[PBEsol+DMFT] ZrTi3Ag4In4 (P-43m, No. 215): theoretical band-gap energy = 0.00 eV
[SG4] BaMgAu (P-6m2, No. 187): volume = 29.9 Å^3/atom
[PET-OMat-S (machine-learned potential)] Pb2CdSnTe4 (R-3m, No. 166): c44 = 15.54 GPa, ν (Hill average) = 0.354, polycrystalline P-wave velocity = 2.763 km s⁻¹, transverse elastic wave velocity in the polycrystal = 1.315 km s⁻¹, elastic Debye temperature θ_D = 137.2 K
[r2SCAN+D4] GaAs (P42/mnm), +2.4% biaxial strain in the (001) plane: volume = 24.6 Å^3/atom; vs expt.: unstrained GaAs (F-43m): volume 22.59 Å³/atom (diffraction)